Calculated properties

BEEF-vdW, with its ensemble's spread predicts that YCu (Pm-3m) has a formation energy from the elements of -0.28 eV per atom. Experimentally, it has a formation enthalpy of -39 kJ/mol.
rVV10 predicts that K2Cd(CN)4 (Fd-3m) has a formation energy from the elements of -0.11 eV per atom.
BLYP predicts that monoclinic Li₂SO₄·H₂O (P2₁) has a formation energy from the elements of -1.62 eV per atom. As measured, it has a formation enthalpy of -414.2 kcal/mol for Li2SO4(H2O) (298 K).
HSE06+D3 gives orthorhombic Cs₂CuCl₄ (Pnma) a formation energy from the elements of -1.66 eV per atom.
PBE0 gives cotunnite-type SnCl₂ a formation energy from the elements of -1.03 eV per atom. Experimentally, it has a formation enthalpy of -325 kJ/mol (298 K).
BEEF-vdW gives monoclinic KSi₂P₃ (C2/c) a formation energy from the elements of -0.39 eV per atom.
r2SCAN+rVV10 predicts that calcite-type FeBO3 (R-3c) has a formation energy from the elements of -2.16 eV per atom.
r2SCAN-L gives orthorhombic K₂PdSe₁₀ (Pbam) a formation energy from the elements of -0.44 eV per atom.
r2SCAN+rVV10 gives olivine LiFePO₄ a formation energy from the elements of -2.25 eV per atom. In the lab, LiFePO4 (Pnma) shows a formation enthalpy of -1616 kJ/mol, or -2.393 eV/atom (high-temperature drop calorimetry).
HSEsol predicts that CuSe3Br (Pmna) has a formation energy from the elements of -0.23 eV per atom.
BLYP gives galena (PbS) (Fm-3m) a formation energy from the elements of -0.61 eV per atom. As measured, it has a formation enthalpy of -100 kJ/mol (298 K).
PBE+D3 gives cubic TlMnCl₃ (remark: D3 may have made this false) a formation energy from the elements of -1.25 eV per atom.
MS2 gives orthorhombic YF₃ (Pnma) a formation energy from the elements of -4.14 eV per atom. In the lab, YF3 (Pnma) shows a formation enthalpy of -1718.8 kJ/mol, or -4.4535 eV/atom (298 K).
DFT (PBE) predicts that CdCl2-type CoCl₂ has a formation energy from the elements of -0.61 eV per atom. When it is measured, the formation enthalpy is -312.5 kJ/mol (hexagonal, 298 K).
rev-vdW-DF2 gives orthorhombic K₂AgVS₄ (Fddd) a formation energy from the elements of -1.00 eV per atom.
DFT (r2SCAN) gives α-MnSO₄ a formation energy from the elements of -1.73 eV per atom. Measurements on it find a formation enthalpy of -254.6 kcal/mol (298 K, evaluated from literature data).